LaHg2 (P6/mmm): calculated and measured properties

### Lattice constant c
| source | value | notes |
|---|---|---|
| PBE | 3.616 Å | calculated |
| PBEsol | 3.481 Å | calculated |
| r2SCAN | 3.674 Å | calculated |
| measured | 3.633 Å | AlB2 type, structure type tentative, X-ray diffraction |
| measured | 3.63 Å | C32 |
| measured | 3.64 Å | diffraction |

### Lattice constant a
| source | value | notes |
|---|---|---|
| PBE | 5.085 Å | calculated |
| PBEsol | 4.996 Å | calculated |
| r2SCAN | 5.016 Å | calculated |
| measured | 4.956 Å | C32 |
| measured | 4.958 Å | AlB2 type |

### Melting point
| source | value | notes |
|---|---|---|
| PBEsol | 1191 K | calculated |
| measured | 1316 K | thermal analysis |

### Volume
| source | value | notes |
|---|---|---|
| PET-MAD-S 1.6 (machine-learned potential) | 26.53 Å³/atom | calculated |
| rVV10 | 27.28 Å³/atom | calculated |
| PBE | 27.07 Å³/atom | calculated |
| vdW-DF-cx | 25.21 Å³/atom | calculated |
| MACE-MPA-0 (machine-learned potential) | 26.94 Å³/atom | calculated |
| LAK | 29.13 Å³/atom | calculated |
| rev-vdW-DF2 | 25.97 Å³/atom | calculated |
| MS2 | 25.65 Å³/atom | calculated |
| CHGNet 0.3.0 (machine-learned potential) | 27.31 Å³/atom | calculated |
| WC | 25.32 Å³/atom | calculated |
| PET-OMAD-S (machine-learned potential) | 25.12 Å³/atom | calculated |
| PBEsol | 25.26 Å³/atom | calculated |
| r2SCAN | 26.54 Å³/atom | calculated |
| LDA | 24.49 Å³/atom | calculated |
| measured | 25.83 Å³/atom | diffraction |